monoclinic BaGaN (C2/m, #12) was studied in r²SCAN, where its computed Eg equals 0.00 eV. hexagonal Rb3GdSi2O7 (P6_3/mmc, #194) was studied in HSE, where its computed Eg equals 5.27 eV. orthorhombic LaWO4Cl (Pnma, #62) was studied in HSE, where its computed Eg equals 4.73 eV. Within HSE, monoclinic MnSbSe4 (C2/m, #12) is found to have a computed Eg of 0.00 eV. Within r2SCAN+U, monoclinic BaAgCuF6 (C2, #5) is found to have a computed Eg of 1.05 eV. monoclinic Na2La(CO3)(PO4) (P2_1/m, #11) was studied in r²SCAN, where its computed Eg equals 4.54 eV. C11H12N2O9 (P-1) was studied in HSE, where its computed Eg equals 3.35 eV. Within HSE, Pr4N2Te3 (Pnma) (remark: 4f levels left out) is found to have a computed Eg of 1.35 eV. Within r2SCAN+rVV10, orthorhombic C12H8N2O4Zn (Fdd2, #43) is found to have a computed Eg of 3.36 eV. Within HSE, hexagonal Ca3AgHf3F20 (P6_3/m, #176) is found to have a computed Eg of 2.83 eV. Within r²SCAN, monoclinic Tl3Al13S21 (Cm, #8) is found to have a computed Eg of 3.53 eV. Within HSE, Sr2RhIrO8 (P-1) is found to have a computed Eg of 1.03 eV. monoclinic C4H5GdN2O7S (P2_1/c, #14) was studied in HSE, where its computed Eg equals 4.82 eV. trigonal Rb3Tm(BO3)2 (P-3m1, #164) was studied in HSE (remark: 4f levels left out), where its computed Eg equals 4.34 eV. triclinic NH4ZnBr3 (P1, #1) was studied in HSE, where its computed Eg equals 4.71 eV. Within HSE, monoclinic FeCrV4O12 (C2, #5) is found to have a computed Eg of 2.41 eV. monoclinic C4H6CuN8 (P2_1/c, #14) was studied in HSE, where its computed Eg equals 3.87 eV. Within HSE, orthorhombic BaSrMnSe3 (Cmcm, #63) is found to have a computed Eg of 2.66 eV. tetragonal Ba2Sc2O5 (P4/mmm, #123) was studied in HSE, where its computed Eg equals 2.95 eV. Within HSE, monoclinic Rb2AcNpSe4 (P2/m, #10) is found to have a computed Eg of 1.97 eV. monoclinic TiAu8Zn2 (C2/m, #12) was studied in HSE, where its computed Eg equals 0.00 eV. rhombohedral NaPuS2 (R-3m, #166) was studied in HSE, where its computed Eg equals 1.62 eV. Within HSE, C6H5BF2O2 (P21/c) is found to have a computed Eg of 4.58 eV. orthorhombic Nd4O4Se3 (Amm2, #38) was studied in HSE (remark: 4f levels left out), where its computed Eg equals 2.20 eV. Experiment gives it a band gap of 1.9 eV (powder, diffuse reflectance). Within GW (G₀W₀@r2SCAN), MgHgO2 (R-3m) is found to have a computed Eg of 3.59 eV. orthorhombic Sr2AgAs (Amm2, #38) was studied in r2SCAN+rVV10, where its computed Eg equals 0.00 eV. rhombohedral TlLaTeS (R-3m, #166) was studied in HSE, where its computed Eg equals 1.80 eV. Within r²SCAN, hexagonal Y2ZrZn6 (P6/mmm, #191) is found to have a computed Eg of 0.00 eV. wurtzite AgI was studied in r2SCAN+rVV10, where its computed Eg equals 1.79 eV. As measured, it has a band gap of 2.8 eV. tetragonal Rb2Mg2InBr7 (I4/mmm, #139) was studied in HSE, where its computed Eg equals 4.37 eV. Within HSE, triclinic NaHg2InBr4 (P1, #1) is found to have a computed Eg of 2.84 eV. Within r²SCAN, tetragonal TiCuGaGe (P4/nmm, #129) is found to have a computed Eg of 0.00 eV.